First-principles data

When CsCl-type TlBr is calculated with HSEsol, the computed bandgap is 2.3 eV. In the lab, TlBr (Pm-3m) shows a band gap of 2.68 eV (CsCl type).

When kesterite-type Cu2ZnGeSe4 (single point on the r2SCAN geometry) is calculated with hybrid DFT (HSE06), the computed bandgap is 1.0 eV. In experiments on Cu2ZnGeSe4 (I-4), the band gap is 1.38 eV (powder, diffuse reflectance).

When delta-CsPbI3 (space group Pnma) (on the r2SCAN+rVV10 structure) is calculated with DD-r2SCANH with spin-orbit coupling, the computed bandgap is 3.2 eV.

We ran evGW0 on cubic CsPbCl3 (geometry from r2SCAN plus rVV10 nonlocal correlation) and found that its computed bandgap is 4.0 eV.

We ran AM05 on monoclinic BaGa4Se7 (space group Pc) and found that its computed bandgap is 1.6 eV. As measured, BaGa4Se7 (Pc) has a band gap of 2.73 eV.

When orthorhombic Eu3In2P4 (space group Pnnm) is calculated with HSEsol, the computed bandgap is 0.3 eV. Measurements on it find a band gap of 0.5 eV (approximate, from Eg/2kT fit over 130-300 K, resistivity vs temperature).

When 1T-HfTe2 is calculated with r2SCAN0, the computed bandgap is 1.0 eV.

We ran DFT (r2SCAN) on orthorhombic CsVO3 (space group Pbcm) and found that its computed bandgap is 3.5 eV. As measured, it has an optical gap of 3.37 eV (powder, indirect, Tauc plot).